{"formula": "rhombohedral thallium bismuth sulfide (TlBiS2)", "sg": "No. 166", "xc": "r2SCAN", "a-axis length [angstrom]": 4.122, "c [angstrom]": 22.270, "observed": "a = 4.15 Å (rhombohedral, hexagonal axes)"}
{"formula": "HgIn2S4", "sg": "Fd-3m", "xc": "r2SCANh", "a-axis length [angstrom]": 10.910, "observed": "a = 10.812 Å"}
{"formula": "orthorhombic strontium zirconium oxide (SrZrO3)", "sg": "No. 62", "xc": "RPBE", "a-axis length [angstrom]": 5.926, "lattice constant b [angstrom]": 8.328, "c [angstrom]": 5.874, "observed": "a = 4.101 Å (perovskite, on the paper's own axes)"}
{"formula": "Gd4GaSbS9", "sg": "Aea2", "xc": "r2SCAN+rVV10", "a-axis length [angstrom]": 13.552, "lattice constant b [angstrom]": 13.896, "c [angstrom]": 14.109, "observed": "a = 13.573, b = 13.896, c = 14.098 Å (293 K, diffraction, on the paper's own axes)"}
{"formula": "C14 TiCr2", "sg": "P63/mmc", "xc": "HSE06+D3", "a-axis length [angstrom]": 4.825, "c [angstrom]": 7.621, "observed": "a = 4.9 Å (hP12)"}
{"formula": "Lu5Si3", "sg": "P63/mcm", "xc": "BEEF-vdW", "a-axis length [angstrom]": 8.219, "c [angstrom]": 6.148, "observed": "a = 8.241 Å (Mn5Si3 type)"}
{"formula": "α-BiTaO4", "xc": "PBEsol", "a-axis length [angstrom]": 5.653, "lattice constant b [angstrom]": 11.751, "c [angstrom]": 4.970, "observed": "a = 5.638, b = 11.773, c = 4.961 Å (diffraction, on the paper's own axes)"}
{"formula": "K2Sn2S5", "sg": "C2/c", "xc": "optB86b-vdW", "a-axis length [angstrom]": 11.079, "lattice constant b [angstrom]": 7.714, "c [angstrom]": 11.642, "β [°]": 108.00}
{"formula": "YbVO4", "sg": "I41/amd", "xc": "optB86b-vdW", "a-axis length [angstrom]": 7.080, "c [angstrom]": 6.257, "observed": "a = 7.043, c = 6.247 Å (powder)"}
{"formula": "tetragonal Cr5Si3", "xc": "LDA", "a-axis length [angstrom]": 8.913, "c [angstrom]": 4.491, "observed": "a = 9.17, c = 4.636 Å (tetragonal, X-ray diffraction)"}
{"formula": "B2 RhGa", "sg": "Pm-3m", "xc": "rev-vdW-DF2", "a-axis length [angstrom]": 3.021, "observed": "a = 3.01 Å (CsCl type)"}
{"formula": "hexagonal MnPtGa", "sg": "No. 194", "xc": "HSE06", "a-axis length [angstrom]": 4.363, "c [angstrom]": 5.640, "observed": "a = 4.334, c = 5.583 Å (single crystal, 300 K, single-crystal X-ray diffraction)"}
{"formula": "ferrite (Fe)", "xc": "LAK", "a-axis length [angstrom]": 2.935, "observed": "a = 2.866 Å (α (bcc), 298 K)"}
{"formula": "hexagonal GeO2", "xc": "revPBE", "a-axis length [angstrom]": 5.173, "c [angstrom]": 5.823, "observed": "a = 4.987, c = 5.652 Å (α-quartz type, 299 K)"}
{"formula": "hexagonal cesium manganese bromide (CsMnBr3)", "sg": "No. 194", "xc": "PBE0", "a-axis length [angstrom]": 7.786, "c [angstrom]": 6.567, "observed": "a = 7.609 Å (CsNiCl3 type)"}
{"formula": "B2 TmZn", "xc": "r2SCAN+rVV10", "a-axis length [angstrom]": 3.471, "observed": "a = 3.516 Å (CsCl type, 298 K)"}